## rutile (titanium dioxide), (100) surface, 4.6 Å thick
LDA results
remark: doubtful: it includes the strain energy of another functional's geometry
surface energy σ: 0.99 J/m²
measured: TiO2 (rutile, P42/mnm): mean surface energy 2.2 J/m² (surface enthalpy)

## In2Ga2P2SbAs in No. 6
PBEsol results
K_0: 62 GPa

## ZnSiN2 in R3m, neutral Zn-on-Si antisite, under -1.2% of biaxial strain in the (0001) plane (on the ordered crystal's own axes), 28-atom cell, from the pure elements
SevenNet-0 (machine-learned potential) results
energy of formation: 2.45 eV

## AlBN2 in No. 160, (11-20) surface, 7.1 Å thick
r2SCAN results
calculated lowest direct band-gap energy E_dir: 2.795 eV

## Sb4SeS2Te3 in No. 1
PBE+D3(BJ) results
remark: doubtful: the gap is so narrow that the bands may be inverted
hole effective mass (harmonic mean over directions): 0.183 m_0

## PbSiC2 in No. 156
AM05 results
remark: doubtful: it includes the strain energy of another functional's geometry
heat of formation: 0.87 eV per atom

## ordered RuGe0.5Si0.5 in No. 4, (100) surface, 9.5 Å thick
PBE results
remark: doubtful: it includes the strain energy of another functional's geometry
surface energy σ: 1.72 J/m²

## LiSiTaO5 in No. 15
HSE06@PBE results
calculated energy band gap: 5.74 eV

## MgHg3Ge2Se8 in No. 5
optB88-vdW results
hole effective mass (harmonic mean over directions): 0.183 m_0
mixing energy relative to Hg2GeSe4 and Mg2GeSe4 in the I-4 structure: -0.596 meV/atom

## Ge2NPO in No. 9
AM05 results
average electron effective mass: 0.27 m_0

## lanthanum gadolinium oxide in No. 156, neutral point defect Li_i, biaxial ε_∥ = +1% on (0001), 30 atoms/cell
PBE results
total spin moment m_s of the cell: 41 μB
maximum local spin moment: 6.712 μB

## ordered Sc0.5In0.5N in No. 166, neutral point defect V_In, periodic cell with 28 atoms
r2SCAN results
remark: doubtful: the moment doesn't fit the electron count, so bands are partly filled on this k-mesh
total spin moment m_s of the cell: 2.266 μB
maximum local spin moment: 0.209 μB

## tetragonal germanium dioxide
r2SCAN results
heat of formation: -1.86 eV per atom
measured: formation enthalpy -580.1 kJ/mol (298.15 K)

## Mo3Se2S4, atomically thin sheet
HSE06 results
remark: doubtful: it includes the strain energy of another functional's geometry
mixing energy relative to isostructural MoSe2 and MoS2 sheets: -2.164 meV/atom

## TaW in No. 10, (010) surface, 11.3 Å thick
r2SCAN results
workfunction: 4.84 eV

## CsKHCl in P4mm, Br substituting for Cl, 1 in 8
PBEsol results
unit-cell edge length a: 4.362 Å
cell parameter along the c axis: 6.934 Å
average of the 6 shortest interatomic distances from the doping site: 3.309 Å
relative change in volume per atom: 1.326 %